First-principles data

Task: estimate the r²SCAN result for orthorhombic Cu5Sn (Cmmm) (at p = 16 GPa).
Answer: volume 12.0 Å³/atom

Task: estimate the r²SCAN result for orthorhombic CoB (Pnma) (+4.5% shear, axes [100] and [010]) (remark: doubtful: the average over energy may be far from the value at the Fermi level itself, and can even change the other way).
Answer: average DOS within approximately ±0.2 eV of the Fermi level 0.183 states/eV per atom

Q: What does TPSS give for monoclinic Mg3Pt2Al4 (C2/m) (remark: doubtful: it includes the strain energy of another functional's geometry)?
A: The formation energy from the elements is -0.53 eV atom⁻¹.

Task: estimate the r²SCAN result for orthorhombic Sc2TaNbO8 (Pnc2) (biaxially strained by +2.4% in the (001) plane, cell otherwise fixed).
Answer: mean nearest-neighbour (NN) spacing 1.986 Å, smallest first-neighbour distance of niobium 1.895 Å and maximum first-shell Nb–neighbour separation r_max 2.192 Å

Q: What does MACE-MPA-0 (machine-learned potential) give for IrPt6Ag3 (P3m1)?
A: The formation energy from the elements is 0.05 eV atom⁻¹.

Q: What does PET-MAD-S 1.6 (machine-learned potential) give for beta-cristobalite SiO2 (I-42d) (+2.4% isotropic strain within the (100) plane)?
A: The volume is 15.7 Å³/atom.
Experiment gives unstrained SiO2 (P3221) a volume of 12.54 Å³/atom (diffraction).

Task: estimate the DFT-LDA result for tetragonal CoAu7Si2 (I4/mmm) (remark: doubtful: it includes the strain energy of another functional's geometry).
Answer: formation energy from the elements 0.12 eV atom⁻¹

Q: What does PBEsol+SOC give for monoclinic PdTe5 (C2/m) (+1% isotropic strain within the (001) plane)?
A: The average DOS within approximately ±0.2 eV of the Fermi level is 0.197 states/eV per atom.

Task: estimate the WC result for LiNO3 (R-3c) (+1.5% uniaxial strain along [1-100]).
Answer: electron effective mass 3.98 mₑ

Q: What does HSE06+D3(BJ) give for C8H8N2O2 (C2/c) (at 4.5 GPa) (remark: doubtful)?
A: The hole effective mass (harmonic mean over directions) is 2.329 mₑ.

Q: What does GGA-PBEsol give for trigonal RbAgSiBr6 (P312)?
A: The arithmetic mean of the Voigt and Reuss shear moduli is 4.04 GPa, the polycrystalline Young's modulus (Hill) is 11.05 GPa, the C11 is 26.16 GPa, the C12 is 17.49 GPa and the C13 is 9.02 GPa.

Task: estimate the PBEsol+SOC result for tetragonal GdNb2Al4 (I4/mmm).
Answer: total magnetic moment per atom 1.03 μB per atom

Task: estimate the r²SCAN result for MgCu2In2S5 (Cc).
Answer: formation energy from the elements -0.83 eV atom⁻¹

Q: What does MACE-MPA-0 (machine-learned potential) give for trigonal NpH3 (P-3m1) (+2.4% isotropic strain within the (0001) plane) (remark: doubtful)?
A: The volume is 10.3 Å³/atom.

Q: What does OFR2 give for trigonal Ti3PO2 (P-3m1)?
A: The average DOS within approximately ±0.2 eV of the Fermi level is 0.724 states/eV per atom.

Task: estimate the r²SCAN+D4+SOC result for orthorhombic Sr2BiI (Imma) (remark: doubtful: it includes the strain energy of another functional's geometry).
Answer: formation energy from the elements -1.52 eV atom⁻¹